formula & symmetry & system & lab value & theory & remark & cell volume per atom [Å³/atom] \\
\hline
orthorhombic ordered W$_{0.5}$Mo$_{0.5}$O$_{2}$ & #44 & - & - & PBEsol & - & 16.9 \\
orthorhombic BaPtInSn$_{2}$ & #44 & - & - & PBEsol & - & 26.3 \\
MoNi4 & I4/m & - & volume 11.66 Å³/atom (diffraction) & MACE-MPA-0 (machine-learned potential) & - & 11.8 \\
Ti3In & Pm-3m & - & - & HSE06 & - & 17.9 \\
orthorhombic Mg$_{2}$CdAu$_{3}$Zn$_{2}$ & #71 & - & - & r2SCAN & - & 17.3 \\
tetragonal MnFeAl & #129 & - & - & LDA & doubtful & 10.9 \\
orthorhombic Rb$_{2}$TlNO$_{4}$ & #44 & - & - & r²SCAN+D3(BJ)-ATM & - & 17.3 \\
GePTe3 & R-3 & +3% biaxial strain in the (0001) plane & - & LDA & - & 27.4 \\
cotunnite HfO$_{2}$ & #62 & - & HfO2 (P21/c): volume 11.53 Å³/atom (diffraction) & LDA & - & 9.5 \\
trigonal SrGaAs & #156 & - & - & BEEF-vdW & - & 27.4 \\
tetragonal Y$_{2}$ZrO$_{3}$ & #139 & - & - & PBEsol & - & 12.9 \\
rhombohedral ordered In$_{0.6}$Al$_{0.4}$P$_{0.8}$As$_{0.2}$ & #160 & - & - & PET-MAD-S 1.6 (machine-learned potential) & - & 24.1 \\
trigonal In$_{5}$AlAs$_{2}$Sb$_{4}$ & #156 & +2% isotropic strain within the (0001) plane & - & SCAN+rVV10 & - & 32.2 \\
8H-SiC & - & +0.5% isotropic strain within the (0001) plane & unstrained SiC (8-layer polytype, P63mc): volume 10.34 Å³/atom (diffraction) & PBEsol & - & 10.4 \\
monoclinic CsCl$_{2}$ & #12 & - & - & PBE0 & - & 43.0 \\
tetragonal FeRuSi$_{2}$ & #123 & - & - & PBEsol & - & 11.4 \\
monoclinic Ti$_{3}$MoGa$_{2}$ & #10 & - & - & HSE06 & - & 15.5 \\
tetragonal TiSb$_{2}$ & #139 & - & TiSb2 (I4/mcm): volume 21.51 Å³/atom (293 K, diffraction) & MS1 & - & 21.0 \\
monoclinic ordered Zn$_{0.5}$Cd$_{0.5}$HOF & #6 & - & - & r2SCAN & - & 10.2 \\
La2Te2S & R-3m & - & - & SCAN+rVV10 & - & 35.4 \\
orthorhombic KTlInTaSe$_{4}$ & #23 & - & - & TM & - & 29.7 \\
orthorhombic WMoRu$_{3}$Ag$_{3}$ & #38 & - & - & HSE06 & - & 15.4 \\
monoclinic ordered KAuSe$_{0.75}$S$_{0.25}$ & #6 & - & - & PET-MAD-S 1.6 (machine-learned potential) & - & 32.7 \\
trigonal Ba$_{2}$Ag & #164 & - & - & r2SCAN & - & 52.7 \\